DFT results

crystal	symmetry	case	functional	remark	result	experimental value
Zr2InC MAX phase	-	+2% biaxial strain in the (0001) plane	r²SCAN	-	lattice parameter a 3.429 angstrom; lattice parameter c 14.89 angstrom; density 6.775 g/cc; mean distance to the closest neighbouring atom 2.542 angstrom; minimum distance from In to its nearest neighbors 3.189 angstrom; maximum first-shell bond length around indium 3.429 angstrom	unstrained Zr2InC (MAX phase, P63/mmc): a = 3.34, c = 14.91 Å; unstrained Zr2InC (P63/mmc): density = 7.1 g/cm³
Au2TiMoO6	P4/mmm	-	CHGNet 0.3.0 (machine-learned potential)	-	minimum optical phonon frequency ω_min at the Γ point (imaginary modes negative) -353.5 cm-1	-
cubic BaSnO3	Pm-3m	-	PBE	-	Poisson's ratio (Voigt–Reuss–Hill average) 0.227; speed of sound (longitudinal, polycrystalline) 6.048 km/s; transverse acoustic velocity v_T in polycrystalline form 3.595 km/s; Debye temperature derived from elastic moduli 483.8 K	Poisson's ratio = 0.22 (cubic, ceramic, 298 K, about 95% dense, derived from measured E and G), longitudinal speed of sound = 6373 m/s (cubic, ceramic, ultrasonic pulse-echo), transverse speed of sound = 3333 m/s (cubic perovskite), Debye temperature = 497 K (cubic, single crystal, calorimetric, undoped, flux-grown, specific heat)
Rh2FeSn	Fm-3m	-	PET-OMat-S (machine-learned potential)	-	E_f -0.2 eV per atom	-
Pb2SnS2Se	Imm2	+2% uniaxial strain along [100]	LDA	-	E_strain 2.141 meV/atom; tension-positive uniaxial stress 1.386 GPa	-
SC16 GaAs	-	at 2 GPa	revPBE	doubtful	minimum optical phonon frequency ω_min at the Γ point (imaginary modes negative) 62.82 cm-1	-
ordered GaAs0.8Sb0.2	R3m	+2.4% uniaxial strain along [0001], other dimensions held	PBEsol	-	mean distance to the closest neighbouring atom 2.497 angstrom; minimum distance from Sb to its nearest neighbors 2.576 angstrom; maximum first-shell bond length around antimony 2.688 angstrom	-
TaSi3C2Ge2	Cm	-	LAK	-	DOS within ~0.2 eV of E_F 0.155 states/eV per atom	-
CuFeHf2O6	R3	-	LDA+U	doubtful	harmonic mean of the directional hole effective masses 2.234 m₀	-
ScLaBiFeO6	R3	+0.75% uniaxial strain along [0001]	r²SCAN	not the ground state	theoretical electronic band gap 1.9 eV	-
hexagonal-diamond Ge	-	-2.4% biaxial strain in the (10-10) plane, other dimensions held	MACE-MPA-0+D3(BJ) (machine-learned potential)	-	E_strain 17.52 meV/atom; mean in-plane normal stress in the tension-positive convention -5.347 GPa	-
Sr2HfNbO6	P4/mmm	-	r²SCAN	-	E_f -3.4 eV per atom	-
NbWGe2Si2	Cm	+2% biaxial strain in the (001) plane, other dimensions held	PBEsol	-	DOS within ~0.2 eV of E_F 0.276 states/eV per atom; E_strain 15.59 meV/atom; mean in-plane normal stress in the tension-positive convention 8.347 GPa	-
LaScO3	P3m1	-	SevenNet-l3i5 (machine-learned potential)	-	stiffness matrix element C11 162.5 GPa; stiffness matrix element C12 129.5 GPa; stiffness matrix element C13 56.50 GPa; stiffness matrix element C33 100.4 GPa; stiffness matrix element C44 48.14 GPa	-
ordered Ca0.5Sr0.5TiO3	Amm2	-3% biaxial strain in the (001) plane	PBEsol	-	mean atomic volume 11 Å3/atom	-
Pb2ZrTiO6	Amm2	-	PBE	doubtful: it includes the strain energy of another functional's geometry	E_f -2.4 eV per atom	-
MgSnN2	P3m1	-	PBE	-	bulk elastic modulus 114 GPa	-
LaPb2NbO6	Pmm2	-	HSEsol	-	theoretical electronic band gap 2.8 eV	-
Co5Pd3	P-6m2	+0.5% uniaxial strain along [0001]	MEAM (force field)	-	mean atomic volume 13 Å3/atom	-
CsCl-type NiGa	-	on the lattice of NiAl	PET-OMat-S (machine-learned potential)	-	Voigt–Reuss–Hill shear modulus 49.08 GPa; modulus of elasticity (Hill average) 134.3 GPa; stiffness matrix element C11 195.9 GPa; stiffness matrix element C12 157.4 GPa; stiffness matrix element C44 89.98 GPa; Poisson's ratio (Voigt–Reuss–Hill average) 0.368	-
WTaSe3Te	P3m1	+2.4% biaxial strain in the (0001) plane	rev-vdW-DF2	-	DOS within ~0.2 eV of E_F 0.474 states/eV per atom; E_strain 14.44 meV/atom; mean in-plane normal stress in the tension-positive convention 4.214 GPa	-
PtNiGeSi	Pm	at 5 GPa	PET-OMat-S (machine-learned potential)	-	mean atomic volume 14 Å3/atom	-
alpha-Ti	P6_3/mmc	+2.25% uniaxial strain along [0001], other dimensions held	PBE	-	minimum optical phonon frequency ω_min at the Γ point (imaginary modes negative) 128.8 cm-1	-
GaInO3	R32	+1.5% uniaxial strain along [0001]	r²SCAN	-	theoretical electronic band gap 2.3 eV	unstrained GaInO3 (β-Ga2O3 type, C2/m): band gap = 3.3 eV (approximate)
InSbTe4	Cmmm	-	PBEsol	-	minimum optical phonon frequency ω_min at the Γ point (imaginary modes negative) -59.55 cm-1	-
rock-salt GaP	Fm-3m	-	LDA	doubtful: it includes the strain energy of another functional's geometry	ΔE relative to the ZB phase 347.9 meV/atom	-
CdSnO3	Cm	+2% biaxial strain in the (100) plane, other dimensions held	HSE06@PBE	-	theoretical lowest direct bandgap 1.635 eV	unstrained CdSnO3 (Pnma): optical gap = 3.0 eV (at an unstated temperature)
WMoB4	P-3m1	+2.4% biaxial strain in the (0001) plane	PBE	-	DOS within ~0.4 eV of E_F 0.283 states/eV per atom	-
TiCrCSi	R3m	-	r²SCAN	-	lattice parameter a 2.961 angstrom; lattice parameter c 18.73 angstrom; density 4.902 g/cc; mean distance to the closest neighbouring atom 2.148 angstrom; minimum distance from Si to its nearest neighbors 2.558 angstrom; maximum first-shell bond length around silicon 2.961 angstrom	-
ordered Hf0.5Ti0.5V2H4	I-4	at 8 GPa	PBE	-	DOS within ~0.4 eV of E_F 0.497 states/eV per atom	-
NaY2Zn8In	Pmm2	-	PBE	-	DOS within ~0.4 eV of E_F 0.486 states/eV per atom	-
NiAgIn	P6_3/mmc	-	PBE	-	E_f 0.1 eV per atom	-